DFT results

Experiment gives unstrained LaNbO4 (monoclinic fergusonite, C2/c) a band gap of 4.35 eV (powder, UV-vis diffuse reflectance). According to DFT-r2SCAN, LaNbO₄ (No. 115) (on the lattice of YNbO4) has a calculated smallest direct gap of 1.635 eV.

According to HSE06@PBE, PbCdSe₂ (No. 166) (at 1 GPa) has a calculated smallest direct gap of 1.223 eV.

At the DFT (LDA) level, layered LiCoO2 (R-3m) shows a calculated smallest direct gap of 0.862 eV.

At the DFT-PBE level, Al₃ScN₄ (No. 215) (+1.6% uniaxial strain along [110], other dimensions held) shows a calculated smallest direct gap of 3.589 eV.

At the DFT-PBE level, Zn₃SSeTe (No. 8) (-1.6% uniaxial strain along [010]) shows a calculated smallest direct gap of 0.931 eV.

According to DFT (LDA), GeZr₂O₆ (No. 71) (on the lattice of HfZr2O6) has a calculated smallest direct gap of 0.858 eV.

According to PBE+D3(BJ), S (No. 154) (+3% uniaxial strain along [1-100]) has a calculated smallest direct gap of 2.100 eV.

According to DFT-HSE06, cubic SrZrO3 (Pm-3m) has a calculated smallest direct gap of 5.283 eV.

According to DFT-PBEsol, NaAgLi₂H₈N₄ (No. 5) has a calculated smallest direct gap of 2.759 eV.

When GaSb (F-43m) is measured, the band gap is 0.72 eV (cubic, 300 K). At the DFT (LDA) level, GaSb (remark: doubtful: the gap is so narrow that the bands may be crossed or inverted) shows a calculated smallest direct gap of 0.095 eV.

At the GLLB-SC level, HfZr₂TiO₈ (No. 38) (at 16 GPa) shows a calculated smallest direct gap of 4.989 eV.

Experiment gives unstrained Mg2SiO4 (Pnma) an optical gap of 8.4 eV (optical absorption and reflectivity). At the DFT-PBEsol level, gamma-Mg₂SiO₄ (-1.6% uniaxial strain along [110]) shows a calculated smallest direct gap of 4.977 eV.

According to r2SCAN+rVV10, SrPbTi₂O₆ (No. 123) has a calculated smallest direct gap of 2.434 eV.

Experimentally, unstrained HfSe2 (1T, P-3m1) has a smallest direct gap of 2.02 eV (reflectivity). According to r2SCAN0, 1T-HfSe2 (P-3m1) (+1.5% biaxial strain in the (0001) plane) has a calculated smallest direct gap of 2.927 eV.

According to AM05, Al₃In₂N₅ (No. 166) (on the lattice of Sc3In2N5) has a calculated smallest direct gap of 0.923 eV.

According to r2SCAN0, LiAlO2 (Pna21) (on the lattice of LiGaO2) has a calculated smallest direct gap of 7.772 eV.

As measured, Lu2O3 (Ia-3) has a band gap of 5.5 eV. At the DFT-HSE06 level, Lu2O3 (P-4m2) shows a calculated smallest direct gap of 2.640 eV.

At the DFT (LDA) level, HfTiS₄ (No. 115) shows a calculated smallest direct gap of 0.261 eV.

According to GLLB-SC, a nanosheet of WMoSe₄ (-0.75% uniaxial strain in its plane, at right angles to a shortest lattice vector) has a calculated smallest direct gap of 2.183 eV.

At the DFT-PBE level, CoAsP (No. 4) (-3.6% biaxial strain in the (001) plane, other dimensions held) shows a calculated smallest direct gap of 0.469 eV.

According to GW (G₀W₀@PBE), Ba₂ZrTiO₆ (No. 225) (+3% uniaxial strain along [001], other dimensions held) has a calculated smallest direct gap of 3.704 eV.

In experiments on unstrained SiC (3C, F-43m), the smallest direct gap is 6.0 eV (298 K). According to GW (G₀W₀@PBE), 4H-SiC (No. 186) (+1.2% biaxial strain in the (0001) plane) has a calculated smallest direct gap of 4.289 eV.

According to PBE0@PBE, Pb₃SrNb₂O₉ (No. 164) has a calculated smallest direct gap of 4.867 eV.

Experiment gives unstrained InF3 (R-3c) a band gap of 8.2 eV. According to GW (G₀W₀@PBE), InF3 (Pm-3m) (-3% biaxial strain in the (110) plane) has a calculated smallest direct gap of 7.775 eV.